Simulation summary

DFT (PBEsol) predicts that ordered Zn0.5Cd0.5SiAs2 (I-4) has a volume per atom of 23 Å³ per atom.
DFT (r2SCAN) gives Ba1 Bi1 H1 Zn1 (P3m1) an elastic modulus C33 of 56.61 GPa, an elastic modulus C44 of 30.15 GPa, a VRH Poisson's ratio of 0.213, a longitudinal wave velocity of the polycrystalline aggregate of 3.382 km s⁻¹, a transverse elastic wave velocity in the polycrystal of 2.042 km s⁻¹ and a θD from elastic constants of 230.6 K.
LDA (VWN) predicts that Fe1 Pd3 (Pmmn) (parallel magnetic moments) has a total magnetic moment per atom of 1.0 μ_B/atom. As measured, Fe1 Pd3 (Pm-3m) has a saturation moment per atom of 1.147 μB (experimental moment per unit cell).
DFT (PBEsol) gives stannite-type CuMn2InSe4 (I-42m) (under uniaxial strain of +1% in the [110] direction) a total magnetic moment per atom of 0.0 μ_B/atom.
DFT (PBEsol) gives Al1 Ga2 N1 Sb2 (P3m1) a N(E) within ~0.4 eV of EF of 0.257 states/eV per atom.
PET-OMAD-S (machine-learned potential) gives Ga4 Hf1 La2 Sc1 (P4/mmm) an elastic modulus C11 of 119.7 GPa, an elastic modulus C12 of 22.50 GPa, an elastic modulus C13 of 75.54 GPa, an elastic modulus C33 of 93.60 GPa and an elastic modulus C44 of 44.70 GPa.
DFT (LDA) predicts that Sr2Ni4Si3 (I-4m2) has a total magnetic moment per atom of 0.1 μ_B/atom.
DFT (PBEsol) predicts that B1 Sn3 Zr5 (P63/mcm) (under uniaxial strain of -1% in the [1-100] direction) has a N(E) within ~0.4 eV of EF of 0.584 states/eV per atom, an elastic strain energy of 1.412 meV per atom and a stress along the uniaxial loading direction (positive for tension) of -2.189 GPa.
PET-OMat-S (machine-learned potential) gives Fe2 La2 O3 S2 (I4/mmm) (under uniaxial strain of -1.2% in the [110] direction) an elastic strain energy of 1.175 meV per atom and a stress along the uniaxial loading direction (positive for tension) of -1.836 GPa.
r2SCAN+D3(BJ) predicts that ordered BiSI0.5Cl0.5 (P3m1) has a hole eff. mass (directional harmonic avg.) of 2.285 m0.
DFT (PBEsol) predicts that Ni7 V1 (Fm-3m) (ε_biax = +2% in the (001) plane) has a theoretical energy gap of 0.0 eV.
r2SCAN+SOC gives Al1 Sb1 Sc2 (Cmcm) a volume per atom of 24 Å³ per atom.
r2SCAN-L predicts that NbRh2Zn (I4/mmm) (+3.6% shear strain between [001] and [110]) has a N(E) within ~0.2 eV of EF of 0.396 states/eV per atom, a mean carrier speed at the Fermi energy of 5.366 10⁵ m/s, an elastic strain energy of 6.071 meV per atom and a shear component of the stress tensor of 3.628 GPa.
r2SCAN-L gives Cr1 Hf1 Pd6 (P4/mmm) an E_form of -0.5 eV atom⁻¹.
DFT (LDA) predicts that Ru3CuAl6 (P3m1) has a N(E) within ~0.2 eV of EF of 0.487 states/eV per atom.
HSE06+D3(BJ) gives C22H24Te4 (P-1) (remark: doubtful: the cell isn't fully relaxed) a theoretical energy gap of 1.6 eV.
DFT (LDA) gives Ca2 F2 Te1 (P-3m1) (ε_biax = -1% in the (11-20) plane) an elastic strain energy of 1.547 meV per atom and a mean in-plane stress σ∥ (positive = tensile) of -1.260 GPa.
hybrid DFT (HSE06) gives Cu2 Na1 S4 V1 (P-42m) (keeping the NaCu2VSe4 lattice) an avg. NN distance rNN of 2.312 Å and a mean distance d_avg of the 3 nearest atoms from the S site of 2.296 Å.
DFT (r2SCAN) gives TaWSi2C4 (P3m1) a mass per unit volume of 8.198 g cm⁻³, an avg. NN distance rNN of 1.944 Å, a lattice parameter a of 3.152 Å, a cell length c of 11.04 Å and a mean distance d_avg of the 4 nearest atoms from the Ta site of 2.058 Å.
r2SCAN+D4 predicts that carbon dioxide phase III has a volume per atom of 14 Å³ per atom. In experiments on CO2 (Pa-3), the volume is 14.82 Å³/atom (150 K, diffraction).
AM05 gives La4Ru4AlGa (C2) (-1.2% biaxial strain in the (100) plane) a N(E) within ~0.2 eV of EF of 0.541 states/eV per atom.
DFT (r2SCAN) gives ordered Mg0.4Hg0.4Zn0.2Te (I-4m2) (ε_biax = -1% in the (001) plane) a hole eff. mass (directional harmonic avg.) of 0.245 m0, an elastic strain energy of 0.852 meV per atom and a mean in-plane stress σ∥ (positive = tensile) of -0.433 GPa.
DFT (r2SCAN) gives Co1 Ni2 Pt1 Si4 (I4mm) a lattice parameter a of 3.660 Å, a cell length c of 14.34 Å, a mass per unit volume of 8.366 g cm⁻³, an avg. NN distance rNN of 2.301 Å, a min. Ni–1NN distance of 2.289 Å and a maximum first-shell Ni–neighbour separation r_max of 2.290 Å.
r2SCAN+SOC gives Al1 Nb2 W12 (I4/m) ([110]–[001] shear strain: +4.5%) a N(E) within ~0.4 eV of EF of 0.504 states/eV per atom.